Simulation summary

orthorhombic Mg7S6Se in Imm2 / LAK / electron effective mass: 0.29 m_e
monoclinic Pb5CdS6 in C2/m / WC (remark: doubtful) / electron effective mass: 0.20 m_e
rhombohedral Ba2LaSbO6 in R-3, under biaxial strain of +2% in the (0001) plane / DFT-PBE (remark: doubtful) / electron effective mass: 0.68 m_e
antifluorite dimagnesium germanide in Fm-3m / GLLB-SC / electron effective mass: 0.25 m_e [measured: electron mass = 0.18 m_e (quoted in a review)]
trigonal Al3P2As in P3m1 / DFT-r2SCAN / electron effective mass: 0.33 m_e
monoclinic Ge3SiO8 in C2/m / DFT-PBEsol / electron effective mass: 0.29 m_e
hexagonal diamond elemental silicon in P63/mmc, [0001] axis strained uniaxially by +1.6% / rSCAN / electron effective mass: 0.27 m_e [measured: unstrained Si (phase not stated): electron mass = 0.19 m_e (smallest effective mass)]
monoclinic K5SnAs3 in P21/c / mBJ / electron effective mass: 0.39 m_e
trigonal HfSn3S7Se in P3m1 / DFT (LDA) / electron effective mass: 0.46 m_e
Al4TeSe2S, sheet, +4% uniaxial strain in its plane, at right angles to a shortest lattice vector, other dimensions held / PBEsol+D3 / electron effective mass: 0.51 m_e
Sc4Se3Te3 in P2/m / DFT-PBE (remark: doubtful: the gap is so narrow that the bands may be inverted) / electron effective mass: 0.37 m_e
monoclinic ScLuAl2Se6 in P21/c / DFT-PBEsol / electron effective mass: 1.31 m_e
orthorhombic YSc2InN4 in Pmm2, +2% biaxial strain in (001), no Poisson relaxation / WC / electron effective mass: 0.25 m_e
norsethite BaMgC2O6 in R-3c, 12 GPa / DFT-PBEsol / electron effective mass: 1.01 m_e
trigonal TiSiC2 in P3m1 / WC (remark: doubtful) / electron effective mass: 0.90 m_e
h-boron nitride, [0001] axis strained uniaxially by +3% / DFT (LDA) / electron effective mass: 0.55 m_e
rhombohedral CsPt2Se3 in R-3m, under biaxial strain of +2% in the (10-10) plane / DFT (LDA) / electron effective mass: 0.35 m_e
orthorhombic NaLaZr2O6 in Pmm2, 3 GPa / DFT-PBE / electron effective mass: 0.88 m_e
trigonal elemental sulfur in P3221, 1.5 GPa / PBE+D3(BJ) / electron effective mass: 1.09 m_e
tetragonal SrAgSCl in P4/nmm / DFT-r2SCAN / electron effective mass: 0.32 m_e
NaLiLu2O4 in I-4m2 / DFT-PBEsol / electron effective mass: 0.40 m_e
monoclinic Ba2SrTi3O9 in Cm, under biaxial strain of -0.5% in the (001) plane / PBE+U (remark: doubtful) / electron effective mass: 0.66 m_e
cubic Cs2KInI6 in Fm-3m, under biaxial strain of -2.4% in the (001) plane / DFT-r2SCAN / electron effective mass: 0.36 m_e
rhombohedral Sc3AlO6 in R3 / DFT-PBE / electron effective mass: 2.39 m_e